Computed values

| Formula | Symmetry | Case | observed | Functional | V/N [Å³/atom] |
|---|---|---|---|---|---|
| Cu2InAlO4 | Imm2 | ε_biax = -1% in the (100) plane | - | SevenNet-l3i5+D3(BJ) (machine-learned potential) | 11.8 |
| Ga2AlN3 | Cm | ε_biax = +1.5% in the (001) plane | - | MACE-MPA-0 (machine-learned potential) | 11.6 |
| TaMo | Cmmm | - | - | r2SCAN | 16.7 |
| tetragonal LaOCl | P4/nmm | - | volume 19.47 Å³/atom (293 K, diffraction) | PBE | 19.9 |
| D022 tantalum trialuminide | - | - | volume 15.75 Å³/atom (293 K, diffraction) | LDA | 15.3 |
| SiZrO4 | Cmmm | - | SiZrO4 (I41/amd): volume 10.95 Å³/atom (diffraction) | SevenNet-l3i5 (machine-learned potential) | 10.7 |
| NaMgBO3 | C2/c | -1% uniaxial deformation along [100] | unstrained NaMgBO3 (C2/c): volume 10.02 Å³/atom (295 K, diffraction) | PBEsol | 10.0 |
| AlB3N2Sb2 | P3m1 | - | - | SevenNet-0 (machine-learned potential) | 12.9 |
| Si2GeSn | Cm | -0.5% biaxial strain in the (001) plane | - | GFN1-xTB (tight binding) | 24.5 |
| Sn3C2Ge | Cm | - | - | PBE+D3 | 20.2 |
| NaCl-type tin monoselenide | - | - | volume 27.27 Å³/atom (diffraction) | r2SCAN+rVV10 | 26.8 |
| yttria | R-3c | - | Y2O3 (Ia-3): volume 14.89 Å³/atom (diffraction) | PET-OMat-S (machine-learned potential) | 14.8 |
| Si4GeC3 | P-43m | - | - | MACE-MPA-0 (machine-learned potential) | 12.8 |
| Ge3Hf3N8 | C2 | - | - | PBE | 12.7 |
| SnSiO4 | Cmmm | - | - | LDA | 9.7 |
| SnSi5Ge6 | Pm | +1.6% uniaxial deformation along [100] | - | PET-OMAD-S (machine-learned potential) | 22.5 |
| ZrAl | P4/mmm | +0.8% uniaxial deformation along [001] | - | LDA | 18.4 |
| wurtzite GaN | P63mc | +3% biaxial strain in the (0001) plane | unstrained GaN (P63mc): volume 11.52 Å³/atom (diffraction) | GFN1-xTB (tight binding) | 13.6 |
| Ti2RuIrO8 | Cmm2 | -1% uniaxial deformation along [010] | - | SevenNet-0 (machine-learned potential) | 10.9 |
| Hf2ZrSiO8 | I-4m2 | - | - | r2SCAN | 12.0 |
| Au5Hg | P3m1 | - | - | PBE | 18.7 |
| CuScW2O8 | P2 | - | - | PBE | 11.7 |
| B2 cobalt aluminide | - | - | - | PBE | 11.6 |
| InGaN2 | P-4m2 | - | - | PBE+D3 | 13.7 |
| Hf3ZrN4 | Pm-3m | - | - | PET-OMat-S (machine-learned potential) | 11.8 |
| TiCu2Al | P4/mmm | - | TiCu2Al (Fm-3m): volume 13.66 Å³/atom (diffraction) | EAM (force field) | 14.6 |
| aluminum | Im-3m | - | Al (Fm-3m): volume 16.41 Å³/atom (diffraction) | PBEsol | 16.6 |
| zinc telluride | P6_3mc | P63mc starting geometry (form 1) | ZnTe (F-43m): volume 28.22 Å³/atom (diffraction) | AM05 | 28.1 |
| Cu | Fm-3m | - | volume 11.83 Å³/atom (diffraction) | r2SCAN | 11.5 |
| NaH2As3O9 | P-1 | - | volume 11.56 Å³/atom (diffraction) | SevenNet-l3i5+D3(BJ) (machine-learned potential) | 11.8 |
| ψ-Au3In2 | - | ε_biax = -2.4% in the (0001) plane | - | PBE | 21.6 |
| Mn7FeNi8 | Fmmm | +1% uniaxial deformation along [100] | - | PBE | 12.3 |